Calculated properties

PBEsol+DMFT run on Pt4Co (I4/mmm) finished: largest long-lived d-shell local moment in the paramagnetic state = 1.345 μ_B, largest instantaneous d-shell moment m_inst = 1.814 μ_B, quasiparticle mass enhancement factor m*/mb = 2.063
LDA run on silver metavanadate (R-3) finished: E_f = -2.08 eV per atom
PBEsol run on NpPd3 (Pm-3m) finished: mean atomic volume = 16.9 A^3/atom [experiment: volume 16.84 Å³/atom (diffraction)]
WC run on CdMn2Ti (P4/mmm) (remark: doubtful) finished: theoretical energy gap = 0.00 eV
WC run on TiCd3 (Pmmn) finished: near-Fermi-level density of states (DOS, window half-width ≈ 0.2 eV) = 0.940 states/eV per atom
PET-OMat-S (machine-learned potential) run on AgCo4WNb2 (Pmmm) (remark: without LO-TO splitting) finished: top zone-centre optical mode = 228 cm-1
HSE06 run on Sr4CoNi3Ga8 (Cm) finished: near-Fermi-level density of states (DOS, window half-width ≈ 0.4 eV) = 0.416 states/eV per atom
HSE06 run on SnGaYSi (P4/mmm) (remark: doubtful: the k-mesh, or the interpolation on it, may be too coarse) finished: near-Fermi-level density of states (DOS, window half-width ≈ 0.2 eV) = 0.324 states/eV per atom
optPBE-vdW run on C10Br8N2 (P21/c), at 1 GPa (remark: doubtful) finished: harmonic mean of the directional hole effective masses = 3.474 m0
r²SCAN+D4 run on C10H2I2O2S2 (P21/c), at 4.5 GPa finished: mean atomic volume = 13.3 A^3/atom [experiment: C10H2I2O2S2 (P21/c) at ambient pressure: volume 16.37 Å³/atom (93 K, diffraction)]
r²SCAN run on pyrite-type lead dioxide (Pa-3), +1% biaxial strain in the (001) plane finished: theoretical density = 10.12 g/cm³, mean nearest-neighbour distance = 2.187 Å, distance from lead to the closest atom in its first coordination shell = 2.187 Å, longest Pb bond length in the first coordination shell = 2.214 Å, out-of-plane strain normal to (001) = -1.076 % [experiment: unstrained PbO2 (tetragonal, P42/mnm): density 9375 kg/m³ (293 K)]
rev-vdW-DF2 run on MnGeSe4 (P2/m), spins ferromagnetic finished: theoretical energy gap = 0.00 eV